Computed values

Q: What does r2SCAN+D4 give for antifluorite Mg₂C (-1.2% axial strain in the [001] direction) (remark: doubtful)?
A: The hole effective mass (harmonic mean over directions) is 0.474 m_0.

Q: What does r²SCAN give for FeAl2O4F (P1)?
A: The highest spin magnetic moment among all atomic sites is 4.100 Bohr magnetons.

Task: estimate the r2SCAN+D3(BJ) result for ordered GaSe₀.₅S₀.₅ (R3m).
Answer: average volume per atom 23.1 Å^3/atom

Task: estimate the non-SCC DFTB (tight binding) result for stishovite (SiO₂) (shear strain of +1.2% between the [001] and [100] directions).
Answer: energy relative to the unstrained structure 0.947 meV per atom and shear stress τ 3.379 GPa

Task: estimate the HSE06 result for LaBiAl₂O₆ (I4̄2m).
Answer: calculated bandgap 3.69 eV

Task: estimate the HSE06 result for LuScSi₂O₇ (C2) ((001) in-plane biaxial strain of +3%).
Answer: calculated min. direct gap 6.440 eV

Task: estimate the PBEsol result for PbSiGe2 (Pmm2) (-1.6% uniaxial strain along [100]).
Answer: a 4.084 angstrom, unit cell dimension b 4.199 angstrom, lattice parameter c 6.024 angstrom, density 6.117 g cm⁻³, average distance from each atom to its closest neighbor 2.509 angstrom and shortest Si–neighbor distance in the first coordination shell 2.448 angstrom

Q: What does LDA give for Hf4CN3 (Pm-3m) (+1% biaxial strain in the (001) plane)?
A: The DOS near E_F (about ±0.2 eV) is 0.275 states/eV per atom.

Q: What does PW91 give for ZrNb5N6 (R32)?
A: The calculated bandgap is 0.00 eV.

Task: estimate the r²SCAN result for ordered AlP₀.₅As₀.₅ (R3m) (biaxially strained by +2.4% in the (0001) plane, cell otherwise fixed).
Answer: energy relative to the unstrained structure 15.24 meV per atom and half-trace of the in-plane stress tensor (compression negative) 4.488 GPa

Q: What does PBE+D3(BJ) give for NbSnS₄ (P2/m)?
A: The bulk modulus is 39 GPa.

Q: What does MACE-MPA-0 (machine-learned potential) give for TaWCrP3 (P3m1)?
A: The shear modulus (VRH average) is 105.5 GPa, the Young's modulus (Voigt–Reuss–Hill average) is 269.8 GPa, the second-order elastic constant C11 is 305.8 GPa, the second-order elastic constant C12 is 143.6 GPa, the second-order elastic constant C13 is 147.2 GPa and the second-order elastic constant C33 is 344.9 GPa.

Q: What does PBE give for Zr₂Mo₂InTe₈ (Imm2) ((001) in-plane biaxial strain of +1%)?
A: The DOS near E_F (about ±0.4 eV) is 0.359 states/eV per atom, the spin polarization ratio near the Fermi energy is -6.02 %, the highest spin magnetic moment among all atomic sites is 0.159 Bohr magnetons, the energy relative to the unstrained structure is 1.160 meV per atom and the half-trace of the in-plane stress tensor (compression negative) is 0.729 GPa.

Task: estimate the WC result for SnZrWSe₆ (P3m1) (2 GPa).
Answer: DOS near E_F (about ±0.2 eV) 0.243 states/eV per atom

Q: What does MACE-MPA-0 (machine-learned potential) give for YAuS₂O₈ (Amm2) (remark: without LO-TO splitting)?
A: The highest phonon wavenumber at q = 0 (without LO–TO splitting) is 1120 cm^-1.

Q: What does LDA give for MnFeNi₆ (P4/mmm) (remark: doubtful)?
A: The DOS near E_F (about ±0.2 eV) is 0.917 states/eV per atom.

Q: What does PBE give for Cr3Si-type Mo₃Al ((001) in-plane biaxial strain of +2.4%)?
A: The DOS near E_F (about ±0.2 eV) is 0.473 states/eV per atom.

Q: What does PBE give for VW₂MoS₈ (P3m1) (0.5 GPa)?
A: The calculated bandgap is 0.00 eV.

Q: What does PBEsol give for Ru₃Co (P6̄m2) ((0001) in-plane biaxial strain of -1%) (remark: doubtful)?
A: The DOS near E_F (about ±0.2 eV) is 1.178 states/eV per atom, the average Fermi velocity is 3.695 10⁵ m/s, the energy relative to the unstrained structure is 2.509 meV per atom and the half-trace of the in-plane stress tensor (compression negative) is -6.167 GPa.

Q: What does PBE give for ScGaAl₂N₄ (P4mm) (-2% axial strain in the [100] direction) (remark: doubtful)?
A: The mean electronic dielectric constant ε_∞ is 9.275 and the long-wavelength refractive index n_∞ averaged over polarisation directions is 3.046.

Q: What does PBE+U give for Ba4Fe2In2O9 (Fmmm)?
A: The average volume per atom is 17.5 Å^3/atom.

Q: What does PET-OMAD-S (machine-learned potential) give for ordered Mg₀.₂Zn₀.₈S (R3m)?
A: The average volume per atom is 19.9 Å^3/atom.

Q: What does PET-OMat-S (machine-learned potential) give for Fe₄CoPt₅ (P4/mmm)?
A: The lowest optical phonon frequency at Γ (imaginary shown as negative) is 55.31 cm^-1.

Task: estimate the PBE result for ordered Ga₀.₅Al₁.₅O₃ (Cm).
Answer: hole effective mass (harmonic mean over directions) 0.742 m_0

Q: What does PBE give for PtAuSn₂ (P3̄m1)?
A: The average volume per atom is 22.2 Å^3/atom.

Experimentally, Au (Fm-3m) has a C44 of 42 GPa (fcc), a Poisson's ratio of 0.42 (fcc, as drawn), a longitudinal speed of sound of 3.24 km/s (293 K, hard-drawn), a transverse speed of sound of 1200 m/s, or 1.2 km/s (293 K, hard-drawn) and a Debye temperature of 170 K (3-layer polytype, calorimetric, Debye curve fitted where Cm = half of 3R).
Q: What does LAK give for fcc Au?
A: The second-order elastic constant C44 is 15.98 GPa, the ν_VRH is 0.444, the isotropic aggregate V_P is 2.613 km s⁻¹, the polycrystalline shear wave velocity is 0.832 km s⁻¹ and the θ_D from the mean sound velocity is 105.2 K.

In the lab, Zr0.5Ti0.5O2 (alloy, Pbcn) shows a band gap of 3.65 eV (diffuse reflectance at room temperature).
Q: What does GW (G0W0 from PBE) give for ordered Zr₀.₅Ti₀.₅O₂ (I4̄m2)?
A: The calculated bandgap is 3.75 eV.

Task: estimate the WC result for ordered Sn₀.₃₇₅Si₀.₁₂₅Ge₀.₅ (P4̄3m) (remark: doubtful).
Answer: DOS near E_F (about ±0.2 eV) 0.026 states/eV per atom

Q: What does r²SCAN give for CsKHCl (P4mm) (+1.2% uniaxial strain along [001])?
A: The calculated min. direct gap is 3.675 eV.

Q: What does PBE+D3 give for BiSb₃SeTe₅ (Cm) (remark: doubtful: it includes the strain energy of another functional's geometry)?
A: The E_f is -0.11 eV per atom.

Q: What does PBEsol give for In₃AlB₂N₆ (Cm) (5 GPa)?
A: The average volume per atom is 10.7 Å^3/atom.

Q: What does PBEsol give for Sn₄S₂SeTe (Cmmm)?
A: The E_f is -0.37 eV per atom.